Calculated properties

formula	symmetry	method	result	observed
Rb2BiWO4(PO4)	Ibca, no. 73	DFT-r2SCAN	clamped-ion dielectric permittivity ε(∞) 3.01; vibrational part of the static dielectric constant 9.73; refractive index (RI) 1.73; birefringence 0.062; reflectance R (hν < Eg) 0.072; electronic polarisability 21.8 Å³ per formula unit	-
Bi2Se2S	R-3m, no. 166	r²SCAN and r²SCAN+rVV10	clamped-ion dielectric permittivity ε(∞) 14.2; vibrational part of the static dielectric constant 41.0; refractive index (RI) 3.77; birefringence 0.839; reflectance R (hν < Eg) 0.338; electronic polarisability 27.3 Å³ per formula unit	-
Nb3Sb(PO4)6	R3, no. 146	DFT-HSE06	clamped-ion dielectric permittivity ε(∞) 3.28; refractive index (RI) 1.81; birefringence 0.037; reflectance R (hν < Eg) 0.083; electronic polarisability 50.8 Å³ per formula unit	-
KPd2O3	R-3m, no. 166	DFT-HSE06	clamped-ion dielectric permittivity ε(∞) 4.65; refractive index (RI) 2.16; birefringence 0.755; reflectance R (hν < Eg) 0.134; electronic polarisability 13.1 Å³ per formula unit	-
chalcopyrite InGaP2	-	DFT-r2SCAN	clamped-ion dielectric permittivity ε(∞) 9.60; vibrational part of the static dielectric constant 2.60; refractive index (RI) 3.10; birefringence 0.020; reflectance R (hν < Eg) 0.262; electronic polarisability 16.2 Å³ per formula unit	-
SrCuCoF6	C2, no. 5	r²SCAN+U and HSE06	clamped-ion dielectric permittivity ε(∞) 2.17; vibrational part of the static dielectric constant 4.55; refractive index (RI) 1.47; birefringence 0.047; reflectance R (hν < Eg) 0.037; electronic polarisability 8.59 Å³ per formula unit	-
Zn2Al2S5	P2_1, no. 4	DFT-HSE06	clamped-ion dielectric permittivity ε(∞) 4.69; refractive index (RI) 2.16; birefringence 0.019; reflectance R (hν < Eg) 0.135; electronic polarisability 24.6 Å³ per formula unit	-
InS	R-3m, no. 166	DFT-HSE06	clamped-ion dielectric permittivity ε(∞) 5.95; refractive index (RI) 2.44; birefringence 0.138; reflectance R (hν < Eg) 0.175; electronic polarisability 7.86 Å³ per formula unit	-
Bi7O5F11	C2, no. 5	DFT-r2SCAN	clamped-ion dielectric permittivity ε(∞) 3.95; vibrational part of the static dielectric constant 28.5; refractive index (RI) 1.99; birefringence 0.143; reflectance R (hν < Eg) 0.109; electronic polarisability 40.5 Å³ per formula unit	-
SrGe2B2O8	Pnma, no. 62	DFT-r2SCAN	clamped-ion dielectric permittivity ε(∞) 2.90; vibrational part of the static dielectric constant 4.56; refractive index (RI) 1.70; birefringence 0.016; reflectance R (hν < Eg) 0.068; electronic polarisability 14.3 Å³ per formula unit	-
Na2[B(OH)4]Cl	P4/nmm	DFT-r2SCAN	clamped-ion dielectric permittivity ε(∞) 2.32; vibrational part of the static dielectric constant 2.48; refractive index (RI) 1.52; birefringence 0.016; reflectance R (hν < Eg) 0.043; electronic polarisability 9.11 Å³ per formula unit	refractive index 1.519 (at 589 nm, in the basal plane)
CuPtF6	P-1	DFT-HSE06	clamped-ion dielectric permittivity ε(∞) 2.94; refractive index (RI) 1.71; birefringence 0.046; reflectance R (hν < Eg) 0.069; electronic polarisability 9.08 Å³ per formula unit	-
Cs2VF6	Immm, no. 71	DFT-HSE06	clamped-ion dielectric permittivity ε(∞) 2.13; refractive index (RI) 1.46; birefringence 0.005; reflectance R (hν < Eg) 0.035; electronic polarisability 11.9 Å³ per formula unit	-
CdZnO2	P3m1	DFT-r2SCAN	clamped-ion dielectric permittivity ε(∞) 6.04; vibrational part of the static dielectric constant 5.39; refractive index (RI) 2.46; birefringence 0.027; reflectance R (hν < Eg) 0.178; electronic polarisability 8.33 Å³ per formula unit	-
Ba2RhOF6	Cc, no. 9	DFT-HSE06	clamped-ion dielectric permittivity ε(∞) 7.99; refractive index (RI) 2.83; birefringence 2.706; reflectance R (hν < Eg) 0.228; electronic polarisability 25.7 Å³ per formula unit	-
CdZn2S3	Cc, no. 9	DFT-r2SCAN	clamped-ion dielectric permittivity ε(∞) 5.48; vibrational part of the static dielectric constant 3.38; refractive index (RI) 2.34; birefringence 0.014; reflectance R (hν < Eg) 0.161; electronic polarisability 18.3 Å³ per formula unit	-